First-principles data

Compound & Space group & Case & Functional & Result & observed \\
\hline
C$_9$H$_8$BrNO$_2$ & #2 & at p = 6 GPa & rVV10 & average volume per atom 8.3 A^3/atom & C9H8BrNO2 (P-1) at ambient pressure: volume = 11.08 Å³/atom (296 K, diffraction) \\
TiTaFeIr & #216 & - & BLYP & density of states within about 0.2 eV of the Fermi energy 0.836 states/eV per atom; average Fermi velocity 3.311 10⁵ m/s; spin polarisation in the vicinity of the Fermi level 28.76 %; largest atomic spin magnetic moment 1.654 μB & - \\
Au2Al2C3 & R3m & - & AM05 & average volume per atom 13.3 A^3/atom & - \\
FePt$_3$ & #139 & under biaxial strain of +0.75% in the (001) plane & DFT (LDA) & magnetization M 0.89 μB per atom & unstrained FePt3 (disordered fcc, Fm-3m): saturation moment per atom = 1 μB (disordered by cold working, low temperature) \\
CuSn$_2$Sb$_3$ & #9 & - & DFT (r2SCAN) & density of states within about 0.4 eV of the Fermi energy 0.122 states/eV per atom & - \\
RhAu5 & C2/m & - & DFT (r2SCAN) & volumetric mass density 17.84 g/cm3; lattice parameter β (conventional cell) 104.1 ° & - \\
SrClI & #12 & - & vdW-DF2 & calculated direct gap E$_g$,dir 3.973 eV & - \\
MgFe$_2$O$_3$ & #12 & - & DFT (r2SCAN) & magnetization M 1.33 μB per atom & - \\
LaCuAl & P-6m2 & - & DFT (LDA) & density of states within about 0.2 eV of the Fermi energy 1.121 states/eV per atom; average Fermi velocity 2.697 10⁵ m/s & - \\
HfTiRh$_6$In$_4$ & #38 & (001) biaxial strain, ε$_∥$ = +2%, ε$_⊥$ = 0 & DFT (r2SCAN) & calculated band-gap energy 0.00 eV & - \\
Co$_2$PdPt$_2$ & #12 & in the Co$_2$PdNi$_2$ lattice & optPBE-vdW & density of states within about 0.2 eV of the Fermi energy 1.037 states/eV per atom; spin polarisation in the vicinity of the Fermi level -25.04 %; largest atomic spin magnetic moment 1.609 μB & - \\
Ta$_6$FeAlGa & #174 & - & PET-MAD-S 1.6 (machine-learned potential) & average volume per atom 16.5 A^3/atom & - \\
VPd$_6$In & #123 & - & DFT (LDA) & density of states within about 0.2 eV of the Fermi energy 0.576 states/eV per atom; spin polarisation in the vicinity of the Fermi level 34.80 %; largest atomic spin magnetic moment 0.320 μB & - \\
Cd$_2$SeTe & #156 & - & r²SCAN+rVV10 & enthalpy of formation -0.60 eV/atom & - \\
super-tetragonal bismuth ferrite & - & uniaxial [100] strain of +3%, laterally clamped & rev-vdW-DF2 & magnetization M 0.00 μB per atom & BiFeO3 (perovskite): saturation moment per atom = 0.01 μB (in a saturating field, 5 K, weak ferromagnetism of canted antiferromagnet, epitaxial film, SQUID magnetometry) \\
Ag$_3$Ni & #123 & - & MS-B86bl & average volume per atom 15.4 A^3/atom & - \\
RuBi$_6$O$_{12}$ & #148 & - & PBEsol+DMFT & largest persistent d-electron local moment in the paramagnet 1.460 μB; maximum instantaneous local moment of a d shell 2.144 μB; quasiparticle mass enhancement factor m*/m$_b$ 2.225 & - \\
Mo$_3$VS$_8$ & #25 & - & MS-PBEl & calculated band-gap energy 0.00 eV & - \\
La$_2$Ga$_2$ZnCd & #164 & - & MACE-MPA-0 (machine-learned potential) & average volume per atom 24.2 A^3/atom & - \\
PNO$_2$F$_6$ & #12 & under biaxial strain of +1% in the (001) plane & r²SCAN+D3(BJ) & calculated band-gap energy 3.94 eV & - \\
Al$_4$B$_3$Sb$_7$ & #44 & - & DFT-PBEsol & polycrystalline shear modulus in the Voigt-Reuss-Hill approximation 40.61 GPa; VRH-averaged elastic modulus E 101.7 GPa; Poisson's ratio (Voigt–Reuss–Hill average) 0.252; empirically predicted hardness H$_V$ 6.133 GPa; polycrystalline longitudinal sound velocity 4.994 km s⁻¹ & - \\
Ta$_5$Al & #12 & at p = 3 GPa & HISS & density of states within about 0.2 eV of the Fermi energy 0.483 states/eV per atom & - \\
YCuO3 & Pm-3m & - & LDA (VWN) & density of states within about 0.2 eV of the Fermi energy 0.206 states/eV per atom & - \\
HfTiNi2Si2 & R3m & - & PBEsol+DMFT & largest persistent d-electron local moment in the paramagnet 0.026 μB; maximum instantaneous local moment of a d shell 1.602 μB & - \\